Simulation summary

[DFT (PBEsol)] monoclinic LiBi2NbSe6 (C2/m, no. 12) (remark: doubtful: the gap is so narrow that the bands may be inverted): conduction-band effective mass = 0.28 m_0
[DFT (PBEsol)] NaK3ZrSe2S2 (Cmm2): vt (polycrystal) = 1.369 km s⁻¹, Debye temperature ΘD from the average sound velocity = 123.3 K
[SevenNet-0 (machine-learned potential)] SrCuAs (P4/nmm): volume per atom = 22.2 Å³/atom
[DFT (r2SCAN)] tetragonal Nb7Cu (I4/mmm, no. 139), shear strain of +1.8% between the [001] and [100] directions: density of states within about 0.2 eV of the Fermi energy = 1.005 states/eV per atom, ΔE vs. the undeformed cell = 0.738 meV/atom, shear stress = 0.727 GPa
[PET-OMat-S (machine-learned potential)] Mo4Al (I4/m): formation energy from the elements = -0.11 eV/atom
[DFT (LDA)] tetragonal Ti3NbFe2 (P4/mmm, no. 123): density of states within about 0.2 eV of the Fermi energy = 0.676 states/eV per atom
[MS2] rock-salt YN (Fm-3m), -0.75% uniaxial strain along [001]: volume per atom = 14.5 Å³/atom [measured: unstrained YN (Fm-3m): volume = 14.65 Å³/atom (diffraction)]
[DFT (LDA)] MnCr6Ga6 (Immm): density of states within about 0.4 eV of the Fermi energy = 0.806 states/eV per atom, spin polarization near EF = 10.17 %, maximum site-projected spin moment = 3.201 μ_B
[DFT (r2SCAN)] orthorhombic iron disilicide, -3% (010) biaxial strain, out-of-plane dimension fixed: hole conductivity effective mass (directional harmonic mean) = 0.286 m_0, ΔE vs. the undeformed cell = 34.94 meV/atom, mean in-plane normal stress in the tension-positive convention = -16.44 GPa [measured: unstrained FeSi2 (Cmce): hole mass = 0.9 m_e (multi-band fit to Udono's measured conductivity)]
[DFT (r2SCAN)] tetragonal ordered Ta0.5Nb0.5S4 (P422, no. 89): theoretical density = 4.689 g/cm^3, mean NN distance = 2.239 Å, lattice constant a = 5.527 Å, lattice constant c = 6.149 Å, ⟨d⟩ from the S site to its 5 NNs = 2.622 Å
[DFT (r2SCAN)] hexagonal Sr3PtIn3Sn2 (P-62m, no. 189), +1% [0001] uniaxial strain: calculated bandgap energy = 0.00 eV
[PET-MAD-S 1.6 (machine-learned potential)] tetragonal ZrTiSi2Se2 (P4mm, no. 99): volume per atom = 17.7 Å³/atom
[PET-OMAD-S+D3(BJ) (machine-learned potential)] C4O2Se4 (P21/c), at 1.5 GPa (remark: doubtful: it relaxed to a cell whose proportions differ from the given one's by over 8%): volume per atom = 15.9 Å³/atom
[PBEsol+DMFT] tetragonal NaLi2CrO4 (I-42m, no. 121): largest screened d-shell local moment in the paramagnetic phase = 0.992 μ_B, largest unscreened (instantaneous) d-shell local moment = 1.799 μ_B, effective mass enhancement = 2.239
[DFT (PBEsol)] A15 Mo3Sn (Pm-3n): formation energy from the elements = 0.00 eV/atom
[HSE12] tetragonal Zr4PdNi (I422, no. 97): calculated bandgap energy = 0.00 eV
[MS-B86bl] Zr3TiSe8 (R-3m), at 1 GPa (remark: doubtful: the gap is so narrow that the bands may be crossed or inverted): calculated min. direct gap = 0.064 eV
[DFT (PBEsol)] triclinic Y2Ag2MgGa2 (P-1, no. 2), C2/m-ordered: volume per atom = 20.6 Å³/atom
[DFT (r2SCAN)] Au3AgIn3Sb2 (I-4m2), -3% biaxial strain in the (110) plane, other dimensions held: calculated bandgap energy = 0.00 eV
[DFT (r2SCAN)] monoclinic Hf2CoNi3Si4 (Cm, no. 8): volume per atom = 13.2 Å³/atom
[DFT (PBEsol)] rhombohedral MgPb2Sn2S5 (R3m, no. 160): formation energy from the elements = -0.66 eV/atom
[rev-vdW-DF2] rhombohedral VW4S9Te (R3m, no. 160): net magnetic moment μ = 0.05 μ_B/atom
[MACE-MPA-0 (machine-learned potential)] monoclinic Fe2Pt3Pd2 (C2/m, no. 12): formation energy from the elements = -0.12 eV/atom
[DFT (LDA)] CoPt (P-3m1), +1% biaxial strain in the (0001) plane, other dimensions held: density of states within about 0.2 eV of the Fermi energy = 0.758 states/eV per atom, Fermi-surface average of vF = 4.643 10⁵ m/s, spin polarization near EF = -43.64 %, maximum site-projected spin moment = 1.838 μ_B, element-resolved orbital moment for the most magnetic element = 0.101 μ_B [measured: unstrained CoPt (CuAuI type, P4/mmm): ordered moment = 1.6 μB (for Co, atomically ordered)]